Calculated properties

Task: estimate the r²SCAN result for Sc₃Sn₅ in No. 189.
Answer: mean atomic volume 24.3 Å^3/atom

Task: estimate the PBEsol result for alpha-zirconium monosilicide in No. 62.
Answer: mean atomic volume 17.3 Å^3/atom
When ZrSi (Pnma) is measured, the volume is 17.41 Å³/atom (diffraction).

Task: estimate the PBEsol result for La₂PdAs in No. 63.
Answer: mean atomic volume 26.8 Å^3/atom

Q: What does r²SCAN give for Ba₂AgCu in No. 160?
A: The mean atomic volume is 39.0 Å^3/atom.

Task: estimate the HSE06 result for Pt₆Zn₂Pb₃Sb in No. 6.
Answer: mean atomic volume 19.9 Å^3/atom

Task: estimate the r²SCAN result for pyrite PdN2 in Pa-3.
Answer: mean atomic volume 10.6 Å^3/atom

Q: What does r2SCAN+SOC give for Ca₂ScPd₃ in No. 123?
A: The mean atomic volume is 20.3 Å^3/atom.

Task: estimate the HSE06 result for Mg₂SnGe₂O₈ in No. 12.
Answer: mean atomic volume 10.9 Å^3/atom

Q: What does MACE-MPA-0 (machine-learned potential) give for Pt6GaAl in P4/mmm?
A: The mean atomic volume is 15.2 Å^3/atom.

Q: What does PET-OMat-S (machine-learned potential) give for Au3Cu in Cmmm?
A: The mean atomic volume is 16.4 Å^3/atom.
Experiment gives Au3Cu (Pm-3m) a volume of 17.07 Å³/atom (diffraction).

Task: estimate the rev-vdW-DF2 result for Be₃SeS₂ in No. 12.
Answer: mean atomic volume 16.6 Å^3/atom

Task: estimate the r²SCAN result for HfZr₂TiO₈ in No. 44.
Answer: mean atomic volume 12.1 Å^3/atom

Task: estimate the r2SCAN+D3(BJ) result for V₂Sn₃Se₁₀ in No. 12.
Answer: mean atomic volume 24.3 Å^3/atom

Q: What does r²SCAN give for Nb₆Mo₅Rh in No. 71?
A: The mean atomic volume is 16.5 Å^3/atom.

Q: What does r²SCAN give for Cs₂MoOCl₅ in No. 107?
A: The mean atomic volume is 30.3 Å^3/atom.

Task: estimate the PET-OMat-S (machine-learned potential) result for NbMo6 in R-3.
Answer: mean atomic volume 16.1 Å^3/atom

Q: What does MACE-MPA-0 (machine-learned potential) give for HfRhCuAl in No. 216?
A: The mean atomic volume is 15.4 Å^3/atom.

Q: What does HSE06 give for Sc2Rh4InAl in P4/mmm?
A: The mean atomic volume is 15.5 Å^3/atom.

Q: What does HSE06+D3 give for RhClI2 in C2/m?
A: The mean atomic volume is 30.4 Å^3/atom.

Task: estimate the PBEsol result for Pb₃SnSe₃Te in No. 99.
Answer: mean atomic volume 29.2 Å^3/atom

Q: What does PBEsol give for Ti4AuC2As in P-6m2?
A: The mean atomic volume is 13.2 Å^3/atom.

Q: What does PET-OMat-S (machine-learned potential) give for Sc₄FeIn₃ in No. 123?
A: The mean atomic volume is 20.7 Å^3/atom.

Q: What does PET-OMat-S (machine-learned potential) give for Ba₅P₄ in No. 64?
A: The mean atomic volume is 33.3 Å^3/atom.
In the lab, Ba5P4 (Pnma) shows a volume of 32.10 Å³/atom (diffraction).

Q: What does PET-MAD-S 1.6 (machine-learned potential) give for Pt₇Au₂ in No. 162?
A: The mean atomic volume is 15.9 Å^3/atom.